Calculated properties

* InGaAlAs3 (P3m1): DFT-PBE E_form -0.3 eV/atom
* HfZr2TiSi4 (Pm): DFT-r2SCAN E_form -0.9 eV/atom
* Mn4CoIr3Si4 (#6): r²SCAN+rVV10 (remark: doubtful: it includes the strain energy of another functional's geometry) E_form -0.6 eV/atom
* KNa2Nb3O9 (#156): AM05 (remark: doubtful: it includes the strain energy of another functional's geometry) E_form -2.5 eV/atom
* Sn3SeTe2 (#164): DFT-PBEsol E_form -0.3 eV/atom
* TaAsP (C2/m): r²SCAN+rVV10 (remark: doubtful: it includes the strain energy of another functional's geometry) E_form -0.6 eV/atom
* Hf6ZrTiN8 (Fm-3m): DFT-PBE E_form -1.8 eV/atom
* Pb2LaNbS5O (#25): MACE-MPA-0 (machine-learned potential) E_form -1.1 eV/atom
* Ge3Si3N8 (C2): DFT-PBE (remark: doubtful) E_form -0.4 eV/atom
* FeNiSi4 (#166): DFT-PBE E_form -0.4 eV/atom
* Nb2AsP (#7): DFT-PBE (remark: doubtful: it includes the strain energy of another functional's geometry) E_form -0.8 eV/atom
* YAlO3 (R-3c): SevenNet-0 (machine-learned potential) E_form -3.3 eV/atom; vs measured: YAlO3 (perovskite, Pnma): formation enthalpy = -1813.4 kJ/mol (298 K)
* FeCo8Se4S4 (I4/mmm): PET-OMat-S (machine-learned potential) E_form -0.3 eV/atom
* BiSbSe3 (#160), two-dimensional crystal, number of layers: 1: PBE+D3(BJ) E_form -0.3 eV/atom
* ZrTiN2I2 (Pmm2), sheet, 1 layer: MACE-MPA-0+D3(BJ) (machine-learned potential) E_form -1.4 eV/atom
* FeB-type TiSi (#62): DFT (LDA) (remark: doubtful: it includes the strain energy of another functional's geometry) E_form -0.9 eV/atom; vs measured: formation enthalpy = -159 kJ/mol, or -0.824 eV/atom
* TaMoS4 (#187): DFT-PBE (remark: doubtful: it includes the strain energy of another functional's geometry) E_form -1.0 eV/atom
* Al3GaTe2Se2 (#156): PBE+D3(BJ) E_form -0.4 eV/atom
* Ba3Al3SiGe2 (#155): r²SCAN+rVV10 (remark: doubtful: it includes the strain energy of another functional's geometry) E_form -0.5 eV/atom
* W5Mo (Cmmm): DFT (LDA) (remark: doubtful: it includes the strain energy of another functional's geometry) E_form 0.0 eV/atom
* InBiF4 (#4): DFT-PBE E_form -2.2 eV/atom
* La2Pd4Zn3Ge3 (#191): DFT-PBEsol E_form -0.6 eV/atom
* Pd4SiGe3 (Pm): WC E_form -0.5 eV/atom
* HfZrSn2O8 (#2): DFT-PBE E_form -2.4 eV/atom
* Sn5Si3 (#215): DFT-PBE E_form 0.1 eV/atom
* NbSiC2 (#160): DFT-PBE E_form 0.1 eV/atom
* TaTi3Ge2Si6 (#5): DFT-PBE E_form -0.5 eV/atom
* Ba3Zr2SnO9 (#65): PW91 (remark: doubtful: it includes the strain energy of another functional's geometry) E_form -3.0 eV/atom
* B4C (#8): MACE-MPA-0 (machine-learned potential) E_form -0.1 eV/atom; vs measured: B4C (R-3m): formation enthalpy = -71.1 kJ/mol (298.15 K)
* ZrAsP (#26): TPSS (remark: doubtful: it includes the strain energy of another functional's geometry) E_form -1.0 eV/atom
* Ag2CuSn (#31): PET-OMat-S (machine-learned potential) E_form 0.0 eV/atom
* CrB-type HfNi: SevenNet-0 (machine-learned potential) E_form -0.5 eV/atom; vs measured: formation enthalpy = -96.7 kJ/mol (by direct synthesis calorimetry)